{"compound": "Cs5V2Sb2As2", "space_group": "C2/m", "method": "HSE06", "calculated least direct gap [eV]": 0.51}
{"compound": "thallium fluoride TlF", "space_group": "Pbcm", "method": "r2SCAN+rVV10", "calculated least direct gap [eV]": 3.33}
{"compound": "KBO2", "space_group": "R32", "method": "HSE06", "calculated least direct gap [eV]": 5.51, "density [g/cm³]": 2.11, "experiment": "KBO2 (R-3c): density 2.3 g/cm³ (298 K)"}
{"compound": "lead lanthanum cobalt oxide PbLa2CoO6", "space_group": "P2_1/c", "method": "r²SCAN", "calculated least direct gap [eV]": 0.79}
{"compound": "BiBO3", "space_group": "Pna2_1", "method": "HSE06", "calculated least direct gap [eV]": 4.25}
{"compound": "double perovskite Sr2ZnMoO6", "space_group": "I4/m", "method": "HSE06", "calculated least direct gap [eV]": 3.79}
{"compound": "calcium gold fluoride CaAuF7", "space_group": "P-1", "method": "HSE06", "calculated least direct gap [eV]": 4.00}
{"compound": "RbSn2IF4", "space_group": "Amm2", "method": "HSE06", "calculated least direct gap [eV]": 3.83, "density [g/cm³]": 4.33}
{"compound": "BaSrP2Se6", "space_group": "P2_1", "method": "HSEsol", "calculated least direct gap [eV]": 3.16, "density [g/cm³]": 4.63, "energy above competing phases [meV/atom]": 2}
{"compound": "Li4SiO4", "space_group": "C2", "method": "HSE06", "calculated least direct gap [eV]": 7.36}
{"compound": "potassium sodium lutetium oxide KNaLu2O4", "space_group": "R-3m", "method": "r2SCANh", "calculated least direct gap [eV]": 5.31, "density [g/cm³]": 7.02, "energy above competing phases [meV/atom]": 3}
{"compound": "BiTeI", "space_group": "P3m1", "method": "HSE06", "calculated least direct gap [eV]": 1.87, "experiment": "BiTeI (P-3m1): band gap 0.38 eV"}
{"compound": "cesium silver selenide CsAg3Se2", "space_group": "C2/m", "method": "PBE", "calculated least direct gap [eV]": 0.19}
{"compound": "BeHF", "space_group": "P-4", "method": "HSE06", "calculated least direct gap [eV]": 7.90}
{"compound": "potassium palladium chloride K2PdCl4", "space_group": "P4/mmm", "method": "HSEsol", "calculated least direct gap [eV]": 3.22, "density [g/cm³]": 2.70, "energy above competing phases [meV/atom]": -62, "experiment": "optical gap 1.83 eV (single crystal, 8 K, optical absorption), density 2.67 g/cm³ (298 K)"}
{"compound": "Ca2TiSiO6", "space_group": "I4/m", "method": "HSE06", "calculated least direct gap [eV]": 4.35, "density [g/cm³]": 4.16, "energy above competing phases [meV/atom]": 89}
{"compound": "potassium cadmium chloride KCdCl3", "space_group": "R-3m", "method": "HSE06", "calculated least direct gap [eV]": 4.81}
{"compound": "lithium barium oxide Li2Ba2O3", "space_group": "I2_13", "method": "HSE06", "calculated least direct gap [eV]": 3.32, "density [g/cm³]": 4.36, "energy above competing phases [meV/atom]": 92}
{"compound": "potassium bismuth sulfide KBiS2", "space_group": "R-3m", "method": "r2SCAN+rVV10", "calculated least direct gap [eV]": 2.08, "experiment": "KBiS2 (alloy, Fm-3m): band gap 1.23 eV (diffuse reflectance)"}
{"compound": "CsTl2GaF6", "space_group": "Cm", "method": "HSE06", "calculated least direct gap [eV]": 5.76, "density [g/cm³]": 6.16, "energy above competing phases [meV/atom]": 5}
{"compound": "beta-MnS", "space_group": "F-43m", "method": "HSE06", "calculated least direct gap [eV]": 3.51, "density [g/cm³]": 3.26, "experiment": "density 3.289 g/cm³ (β)"}
{"compound": "PbGeF6", "space_group": "R-3", "method": "HSE06", "calculated least direct gap [eV]": 7.53}
{"compound": "Li2MnTeSe", "space_group": "I212121", "method": "HSE06", "calculated least direct gap [eV]": 2.79}
{"compound": "CsNaTe2", "space_group": "I4/mcm", "method": "HSE06", "calculated least direct gap [eV]": 1.84}
{"compound": "iron niobium selenide FeNbSe2", "space_group": "P3m1", "method": "r2SCAN+rVV10", "calculated least direct gap [eV]": 0.56}
{"compound": "Ti2O3(SO4)", "space_group": "C2/m", "method": "HSE06", "calculated least direct gap [eV]": 4.95, "density [g/cm³]": 2.91, "energy above competing phases [meV/atom]": 85}
{"compound": "cesium gadolinium telluride Cs5GdTe4", "space_group": "P-4m2", "method": "PBE", "calculated least direct gap [eV]": 1.25}
{"compound": "cesium rubidium yttrium fluoride CsRb2YF6", "space_group": "R3", "method": "HSE06", "calculated least direct gap [eV]": 8.47}
{"compound": "Rb2Li2SiO4", "space_group": "P-1", "method": "HSE06", "calculated least direct gap [eV]": 5.82}
{"compound": "thallium zinc vanadium oxide TlZnVO4", "space_group": "P6_3", "method": "HSE06", "calculated least direct gap [eV]": 4.62}
{"compound": "NaLu2PS2", "space_group": "R-3m", "method": "HSE06", "calculated least direct gap [eV]": 2.42}
{"compound": "barium calcium technetium oxide BaCaTc2O6", "space_group": "R32", "method": "HSE06", "calculated least direct gap [eV]": 2.77, "density [g/cm³]": 6.29, "energy above competing phases [meV/atom]": 56}